crystal	symmetry	case	experiment	theory	remark	result
Al1 Ga2 In1 O6	R3	-3% uniaxial strain along [0001]	-	HSE06@PBE	-	calculated minimum direct band gap 4.546 eV
Cu3Ti-type Cu<sub>3</sub>Sn	-	+2.4% biaxial strain in the (001) plane	unstrained Cu3Sn (Pmmn): volume 14.05 Å³/atom (diffraction)	SevenNet-l3i5 (machine-learned potential)	-	volume per atom 14.6 A^3/atom
Se4 V1 W1	P-3m1	-	-	PBE+D3(BJ)	-	volume per atom 19.5 A^3/atom
zinc-blende AlP	F-43m	+0.8% biaxial strain in the (110) plane	-	MACE-MPA-0 (machine-learned potential)	-	volume per atom 20.9 A^3/atom
Cs2 F6 Si1	Fm-3m	-	a = 8.89 Å (K2PtCl6 type (J1_1))	DFT-PBE	-	mass per unit volume 3.640 g cm⁻³; mean nearest-neighbour distance 2.064 Å; unit-cell parameter a 9.063 Å; average distance from the Si site to its 6 nearest neighbors 1.725 Å
O4 Ta1 W1	Cmmm	-	-	LAK	-	electronic DOS in a window of about ±0.2 eV centered on the Fermi energy 0.387 states/eV per atom
Fe	I4/mmm	-	Fe (bct, I4/mmm): saturation moment per atom 2.2 μB (40 K, 0.8 nm film on MgO(001), Au capped, polarised neutron reflection)	DFT-PBE	-	net magnetization 0.00 Bohr magnetons per atom
SbNbAs2I2	Imm2	-	-	DFT-PBE	doubtful: the average over energy may be far from the value at the Fermi level itself, and can even change the other way	electronic DOS in a window of about ±0.4 eV centered on the Fermi energy 0.338 states/eV per atom